First-principles data

compound; symmetry; case; theory; remark; result; measured
As4Ca5P4; C2/m; (0 1 0)-oriented surface, 12.1 Å thick film; LDA; -; theoretical direct gap E_g,dir 1.206 eV; -
Heusler Co2MnSi; -; -; r²SCAN; -; a 5.585 angstrom; a = 5.645 Å
alpha-Cu3V2O8; P-1; Te substituting for V, 1 in 4; SCAN+rVV10; -; "net spin magnetization integrated over the cell 4.999 μB; largest local spin magnetic moment μ_spin 0.668 μB"; -
Au4Co16ScTi3; P-43m; -; PBEsol; -; atomic volume 12 Å^3/atom; -
Au2Pd3Sn2; C2/m; -; r²SCAN; -; electronic DOS in a window of about ±0.2 eV centered on the Fermi energy 0.302 states/eV per atom; -
Hf2O8TiW; C2; point defect S_O (next to 2 Hf and 1 W), 1 out of 24; PBEsol; doubtful: this method may have relaxed the cell to another structure than the given one; "electronic DOS in a window of about ±0.4 eV centered on the Fermi energy 0.293 states/eV per atom; net spin magnetization integrated over the cell 0.000 μB; largest local spin magnetic moment μ_spin 0.000 μB"; -
Al3Nb2Pt3; Pmmn; -; PET-OMAD-S (machine-learned potential); -; atomic volume 15 Å^3/atom; -
O8Ti3W; Immm; point defect V_Ti^{0} (site 2 of 2), 36-atom cell, chemical potentials of the pure elements; HSE06; doubtful: it includes the strain energy of another functional's geometry; E_form 3.9 eV; -
Sc3NiZn2; P4/mmm; (110) surface, 9.1 Å film; r²SCAN; -; workfunction 3.8 eV; -
Al5PtRh4; P4/mmm; (1 1 0)-oriented surface, 6.2 Å thick film; r²SCAN; -; electronic DOS in a window of about ±0.2 eV centered on the Fermi energy 0.414 states/eV per atom; -
ordered In0.25Al0.75P0.5As0.5; R3m; point defect Si_P (next to 1 Al and 3 In), 1 out of 8; r²SCAN; doubtful: the moment doesn't fit the electron count, so bands are partly filled on this k-mesh; "net spin magnetization integrated over the cell 0.556 μB; largest local spin magnetic moment μ_spin 0.126 μB"; -
ordered Zr0.5Ti0.5Te2; P2/m; point defect Sn_Ti, 1 out of 4; r2SCAN+SOC; doubtful: it includes the strain energy of another functional's geometry; substitutional energy 2.3 eV; -
SiSbSe3; -; sheet; PBEsol; -; conduction band minimum below the vacuum level 4.3 eV; -
ScGa3Al2N6; P-4m2; neutral Al vacancy, 48-atom cell; BEEF-vdW; -; "net spin magnetization integrated over the cell 1 μB; largest local spin magnetic moment μ_spin 0.340 μB"; -
NiAuAgIn2; P3m1; neutral Ag-on-Au antisite, 30-atom cell; PBEsol; -; "mean radial displacement of the defect's first coordination shell (positive outward) 0.002 angstrom; maximum displacement of a host atom from its unrelaxed position 0.090 angstrom"; -
Al8Fe4Tb; I4/mmm; point defect H_i^{0}, 26-atom cell, chemical potentials of the pure elements; MACE-MPA-0 (machine-learned potential); -; E_form 0.0 eV; -
RhSn4; C2/m; -; HSE06; -; electronic DOS in a window of about ±0.4 eV centered on the Fermi energy 0.318 states/eV per atom; -
CuMo5Nb6; Immm; -; r²SCAN; -; electronic DOS in a window of about ±0.4 eV centered on the Fermi energy 0.693 states/eV per atom; -
BaTiSe3; P3m1; (11-20) surface, 4.5 Å film; HSE06; -; theoretical direct gap E_g,dir 2.619 eV; bulk BaTiSe3 (P31c): band gap = 0.2 eV (lowest absorption edge in polarised infrared transmission)
BaBi2Al2O7; R32; -; r2SCAN+D3(BJ)-ATM; -; formation energy from the elements -2.4 eV per atom; -
Al8Mo3; C2/m; point defect Si_Al (site 2 of 4), 1 out of 24; r²SCAN; -; "a 9.135 angstrom; unit-cell edge length b 3.637 angstrom; unit-cell edge length c 10.01 angstrom; average nearest-neighbor distance at the 12-coordinate dopant site 2.743 angstrom; change in average atomic volume -0.519 %"; -
CoCs3H6; Fm-3m; -; PBEsol; -; formation energy from the elements -0.3 eV per atom; -
SSe5Zn6; R3; point defect Cd_Zn (site 4 of 4), 1 out of 24; HSE06; -; "theoretical largest E_g near the Fermi energy 2.423 eV; theoretical HOMO-LUMO energy gap ΔE_HL 2.423 eV"; -
Al2MgS3Se; Cm; -; TM; doubtful; CBM effective mass 0.41 mₑ; -
Ba4Au3Al; Pmm2; neutral Ba vacancy (site 3 of 4), 32-atom cell; optPBE-vdW; -; electronic DOS in a window of about ±0.4 eV centered on the Fermi energy 0.773 states/eV per atom; -
ordered Ba2.5Sr0.5Mg2; P4/mmm; point defect Li_Mg (site 1 of 2), 1 out of 16; HSEsol; -; electronic DOS in a window of about ±0.4 eV centered on the Fermi energy 0.868 states/eV per atom; -
NiO3Se; Pnma; point defect V_Ni^{0}, 40 atoms per supercell; PBEsol; not the ground state; theoretical HOMO-LUMO energy gap ΔE_HL 0.000 eV; -
F3HLi4; Pm-3m; point defect Cl_F, 1 out of 12; HSE06; -; "theoretical largest E_g near the Fermi energy 7.957 eV; theoretical HOMO-LUMO energy gap ΔE_HL 7.957 eV"; -
MnSn4Te5; I4; (1 1 0)-oriented surface, 20.7 Å thick film; r²SCAN; not the ground state; conduction band minimum below the vacuum level 4.0 eV; -
Ag3GaBi3S8; R-3m; neutral Bi vacancy, 30-atom cell; r2SCAN-L; -; electronic DOS in a window of about ±0.4 eV centered on the Fermi energy 0.513 states/eV per atom; -
CoCrRh2; I4/mmm; -; PBEsol; doubtful; atomic volume 12 Å^3/atom; -
Ru3V; P63/mmc; (0001)-oriented surface, 8.4 Å thick film; r2SCAN+SOC; -; surface formation energy 2.3 J/m^2; -